Computed values

r2SCAN meta-GGA predicts that In3GaAl2P6 [P3m1] has an effective mass of electrons of 0.16 m_e.
DFT (PBEsol) gives LiIn2BiS2 [I-4m2] a formation energy per atom of -0.51 eV/atom.
B1WC predicts that BeZnSe2 [Pna2_1] (under an applied pressure of 1.5 GPa) has a computed minimum direct band gap of 3.654 eV.
r2SCAN+SOC gives Hf3NbRu2Zn2 [I4mm] a formation energy per atom of -0.40 eV/atom.
MS1 gives Ba3SrLi3AgAs4 [Cm] (remark: doubtful: it includes the strain energy of another functional's geometry) a formation energy per atom of -1.02 eV/atom.
rSCAN predicts that Tl2ZrCl4Br2 [C2/m] (remark: doubtful: it includes the strain energy of another functional's geometry) has a formation energy per atom of -1.67 eV/atom.
vdW-DF2 gives V4C2SSe [P-6m2] (with the lattice vectors of Ti4C2SSe) a computed E_gap of 0.00 eV.
PBEsol+DMFT predicts that Zr6NiGa2 [P-62m] has a maximum dynamically screened moment of a d shell in the paramagnetic state of 0.023 μB, a largest instantaneous d-shell moment m_inst of 1.067 μB and a ratio of the quasiparticle effective mass to the band mass of 1.012.
PET-OMat-S (machine-learned potential) gives ilmenite-type ZnSiO3 [R-3] a directionally averaged lattice thermal conductivity κL at room temperature of 9.272 W/(m K), a κL (⊥ c, 300 K) of 10.63 W/(m K), a κL,c(300 K) of 6.546 W/(m K) and a lattice thermal conductivity (κxx + κyy + κzz)/3 at room temperature with one isotope per element of 9.473 W/(m K).
r2SCAN meta-GGA predicts that ordered Mg0.5Cd0.5S [R3m] has an atomic volume of 24.0 A^3/atom.
HSE12s predicts that wolframite-type ScTaO4 [P2/c] (+1.5% biaxial (010) strain at constant perpendicular cell length) has a computed minimum direct band gap of 6.021 eV, an energy relative to the unstrained structure of 7.761 meV per atom and a mean biaxial stress (tension positive) of 6.997 GPa.
HSE06 hybrid DFT gives MgHgSiGeAs4 [I-4] an atomic volume of 24.3 A^3/atom.
r2SCAN meta-GGA gives K3HF2 [P-3m1] an atomic volume of 19.8 A^3/atom.
r2SCAN meta-GGA gives NaBaP [P4/nmm] a calculated density of 3.731 g/cm3, an avg. NN distance rNN of 3.084 Å, an a-axis lattice constant of 4.672 Å, a unit cell dimension c of 7.800 Å and a mean bond length between the P site and its 9 nearest neighbours of 3.203 Å.
vdW-DF3-opt2 predicts that RhAs [Pnma] has a computed E_gap of 0.00 eV. When it is measured, the band gap is 0 eV (B31, a metal, no gap).
r2SCAN meta-GGA predicts that NaAsS2 [C2/c] has a directional harmonic mean hole mass ⟨1/mh*⟩⁻¹ of 1.022 m_e.
r2SCAN+D3(BJ) predicts that TaNbPt3 [Cmcm] (remark: doubtful) has an electronic density of states near the Fermi level (within about 0.2 eV) of 0.557 states/eV per atom.
r2SCAN meta-GGA gives Ba4RhAsBrCl [P2/m] an ω_max(Γ) of the simulation cell of 152.8 1/cm and an energy of mixing ΔE_mix (reference states: Ba4RhAsBr2 and Ba4RhAsCl2, both in space group P2/m) of -1.879 meV per atom.
AM05 gives RhSb [P213] (remark: doubtful: it includes the strain energy of another functional's geometry) a formation energy per atom of -0.29 eV/atom.
DFT (PBEsol) predicts that Cd2Zn3S4Se [R3m] has an effective mass of electrons of 0.13 m_e.
r2SCAN+D3(BJ) predicts that Mg2GeO4 [Cmc2_1] (with the lattice vectors of Mg2SiO4) has a mean clamped-ion dielectric constant of 3.311 and a long-wavelength refractive index n∞ averaged over polarisation directions of 1.820. In experiments on unstrained Mg2GeO4 (Fd-3m), the refractive index is 1.769 (powder, at 589 nm, grain immersion in white light).
mBEEF gives NiAu3 [P4/mmm] (-1.5% biaxial strain in the (001) plane) an electronic density of states near the Fermi level (within about 0.2 eV) of 0.624 states/eV per atom and a mean magnitude of the group velocity on the Fermi surface of 4.866 10⁵ m/s.
HSE06 hybrid DFT gives W2RhCo [I4/mmm] (remark: without LO-TO splitting) a highest phonon wavenumber at q = 0 (without LO–TO splitting) of 272 1/cm.
PET-OMat-S (machine-learned potential) gives rock-salt ZnO [Fm-3m] (-0.5% strain applied along the [001] axis) a lowest q = 0 optical phonon frequency ν_opt (minus sign if imaginary) of 204.0 1/cm.
DFT (PBEsol) gives Mo2Al [I4/mmm] (remark: without LO-TO splitting) a highest phonon wavenumber at q = 0 (without LO–TO splitting) of 340 1/cm.
DFT-LDA gives Au4Cd2Sn3BiSb2 [I-42m] an atomic volume of 24.2 A^3/atom.
SG4 predicts that TaNb2V3Mn6 [Cmmm] has a computed E_gap of 0.00 eV.
DFT (PBEsol) gives Ba4AsSe2Cl [P2/m] a bulk modulus B of 36 GPa.
TM predicts that YAgPb2S4 [P2/m] has a computed E_gap of 1.02 eV.
EAM (force field) gives Zr3NiCu2Al3 [P-62m] a G_VRH of 31.28 GPa, a Young's modulus (Voigt–Reuss–Hill average) of 86.30 GPa, a single-crystal elastic constant C11 of 149.3 GPa, a single-crystal elastic constant C12 of 100.7 GPa, a single-crystal elastic constant C13 of 107.4 GPa and a single-crystal elastic constant C33 of 145.6 GPa.
HSEsol gives Mo2IrRh [P4/mmm] a computed E_gap of 0.00 eV.
PET-OMAD-S (machine-learned potential) predicts that Ca3Y2LuRh6 [Cmmm] has an atomic volume of 19.1 A^3/atom.